Computed values

In experiments on undoped CdGeAs2 (I-42d), the band gap is 0.53 eV. r2SCAN predicts that a substitutional Ru impurity at the Ge site in chalcopyrite cadmium germanium arsenide (1/8 substitution) has a calculated max. energy gap near E_F of 0.357 eV and a calculated electronic gap between occupied and empty levels of 0.357 eV.

In experiments on SnO2 (Pbcn), the band gap is 3.74 eV (film, optical transmission). revPBE0 gives a substitutional Mo impurity at the Sn site in columbite-type tin dioxide (1/8 substitution) (remark: doubtful) a calculated max. energy gap near E_F of 2.044 eV.

When undoped Ba5Nb4O15 (layered perovskite, P-3m1) is measured, the band gap is 3.85 eV. revM11 predicts that a substitutional Sn impurity at the Nb site (6-fold site) in hexagonal perovskite Ba5Nb4O15 (1/4 substitution) has a calculated max. energy gap near E_F of 5.844 eV, a calculated electronic gap between occupied and empty levels of 0.000 eV, a total magnetic moment per cell of 1 μ_B and a maximum local spin moment of 0.233 μ_B.

HSE06 gives a substitutional Al impurity at the Zn site (6-fold site) in Zn2VO4 [Imma] (1/8 substitution) (remark: doubtful) a calculated max. energy gap near E_F of 1.591 eV.

GW (G0W0@r2SCAN) predicts that a substitutional S impurity at the O site (site 1 of 3) in LaScGeO5 [C2/c] (doped with 5% sulfur) has a calculated max. energy gap near E_F of 4.835 eV and a calculated electronic gap between occupied and empty levels of 4.835 eV.

HSE06 predicts that SnSi7Ge8 [Pmm2] has a calculated max. energy gap near E_F of 0.867 eV and a calculated electronic gap between occupied and empty levels of 0.867 eV.

HSE06 predicts that a neutral Mg-on-Sc antisite defect (site 1 of 2) in Mg3Sc2SiO8 [Cm] (supercell of 28 atoms) has a calculated max. energy gap near E_F of 3.853 eV, a calculated electronic gap between occupied and empty levels of 1.517 eV, a total magnetic moment per cell of 1 μ_B and a maximum local spin moment of 0.727 μ_B.

HSE06 predicts that Pb2ZrTiO6 [Cm] has a calculated max. energy gap near E_F of 3.894 eV and a calculated electronic gap between occupied and empty levels of 3.894 eV.

GW (G0W0@r2SCAN) predicts that a neutral Al-on-In antisite (site 1 of 2) in In2AlN3 [P63mc] (48-atom cell) has a calculated max. energy gap near E_F of 1.302 eV and a calculated electronic gap between occupied and empty levels of 1.302 eV.

DD-r2SCANH gives a substitutional Ti impurity at the Y site in γ-yttrium disilicate (1/8 substitution) (remark: doubtful) a calculated max. energy gap near E_F of 5.652 eV.

When undoped SiO2 (amorphous, fused silica) is measured, the band gap is 9.0 eV (298 K). HSE06 gives Cu substituting for Si in SiO2 [P6322] (1 in 12) a calculated max. energy gap near E_F of 5.060 eV, a calculated electronic gap between occupied and empty levels of 1.823 eV, a total magnetic moment per cell of 3 μ_B and a maximum local spin moment of 1.205 μ_B.

HSE06 predicts that a substitutional S impurity at the Cl site in Cs2CaCl2I2 [I4/mmm] (1/10 substitution) has a calculated max. energy gap near E_F of 3.393 eV, a calculated electronic gap between occupied and empty levels of 1.891 eV and a total magnetic moment per cell of 1 μ_B.

In experiments on undoped ZnP2 (P21/c), the band gap is 1.6 eV (a direct gap, at an unstated temperature, from exciton absorption spectra). r2SCAN-L gives Bi substituting for P (site 1 of 4) in beta-ZnP2 [P21/c] (1 in 32) a calculated max. energy gap near E_F of 0.569 eV and a calculated electronic gap between occupied and empty levels of 0.569 eV.

HSE06+D3(BJ) predicts that a substitutional As impurity at the S site (site 4 of 6) in HfSnS3Se [P3m1] (1/18 substitution) (remark: doubtful: a hybrid seldom loses a moment, so this one has probably kept a false state from its start) has a calculated max. energy gap near E_F of 1.266 eV, a calculated electronic gap between occupied and empty levels of 0.000 eV, a total magnetic moment per cell of 0.000 μ_B and a maximum local spin moment of 0.000 μ_B.

HSE06 predicts that a substitutional Te impurity at the S site (next to 2 Cu and 2 Pt) in Pt2CuS4 [P-1] (1/24 substitution) has a calculated max. energy gap near E_F of 0.918 eV and a calculated electronic gap between occupied and empty levels of 0.918 eV.

LMBJ predicts that a substitutional Se impurity at the S site in CdZn2STe2 [P3m1] (1/9 substitution) has a calculated max. energy gap near E_F of 1.944 eV and a calculated electronic gap between occupied and empty levels of 1.944 eV.